{"formula": "β-quartz germania", "xc": "hybrid DFT (HSE06)", "calculated smallest direct gap [eV]": 5.35, "calculated band-gap energy (incl. SOC) [eV]": 5.28, "experiment": "GeO2 (rutile, P42/mnm): band gap 4.68 eV, band gap 4.68 eV (10 K, optical absorption)"}
{"formula": "Ag3IrCl6F2", "sg": "#12", "xc": "hybrid DFT (HSE06)", "max abs(m) in Ir atomic spheres [μB]": 0.36, "max abs(m) in Ag atomic spheres [μB]": 0.31, "max abs(m) in F atomic spheres [μB]": 0.17}
{"formula": "La3Au4Zn2", "sg": "C2/m", "xc": "DFT (r2SCAN)", "reflectivity for light of wavelength 450 nm [%]": 48, "reflectivity for light of wavelength 550 nm [%]": 59, "reflectivity for light of wavelength 633 nm [%]": 71, "reflectivity for light of wavelength 650 nm [%]": 72}
{"formula": "Sc4AuC2Sb", "sg": "#187", "xc": "hybrid DFT (HSE06)", "max abs(m) in Sc atomic spheres [μB]": 0.12}
{"formula": "Er4Ni13C4", "sg": "#65", "xc": "DFT (r2SCAN)", "shortest C–C distance [Å]": 1.36, "shortest Ni–C bond length [Å]": 1.85, "shortest Ni–Ni distance [Å]": 2.38, "shortest Er–Ni bond length [Å]": 2.60}
{"formula": "K3YPu2Te6", "sg": "#12", "xc": "r²SCAN+rVV10 shifted to the HSE06 gap", "calculated absorption threshold measured from the band-gap energy [eV]": 0.17, "direct-transition absorption onset at α = 10 × 10⁴ cm⁻¹ [eV]": 3.09, "absorption coefficient at 589 nm from direct transitions [per μm]": 0.00, "ideal solar conversion efficiency of a 0.5 micron thick PV cell without phonon-assisted absorption [%]": 16.1}
{"formula": "C7H5N3S2", "sg": "#14", "xc": "hybrid DFT (HSE06)", "calculated smallest direct gap [eV]": 2.89, "calculated band-gap energy (incl. SOC) [eV]": 2.81}
{"formula": "C15H13BrO4", "sg": "#2", "xc": "r²SCAN+rVV10", "electron effective mass along a direction 11° from [100] [m_e]": 4.2, "electron effective mass at 14° from [11−1] [m_e]": 13, "electron effective mass at 19° from [111] [m_e]": 17}
{"formula": "HgGe4I8", "sg": "#12", "xc": "r²SCAN+rVV10", "occupied I 5p band centre relative to the VBM [eV]": -2.44}
{"formula": "ZrNbNiP", "sg": "#11", "xc": "DFT (r2SCAN)", "ΔHf [eV/atom]": -0.92}
{"formula": "Remeika phase Gd3Co4Sn13", "xc": "DFT (r2SCAN)", "electronic density of states N(EF) with SO coupling [per eV per atom]": 0.35}
{"formula": "La5Mg2Sn", "sg": "#139", "xc": "DFT (r2SCAN)", "5d orbital population per La atom (occupied states)": 2.5, "occupied La 5d band centre relative to EF [eV]": -1.12, "4f orbital population per La atom (occupied states)": 0.1, "occupied La 4f band centre relative to EF [eV]": -0.72, "5s orbital population per Sn atom (occupied states)": 1.4, "occupied Sn 5s band centre relative to EF [eV]": -6.98}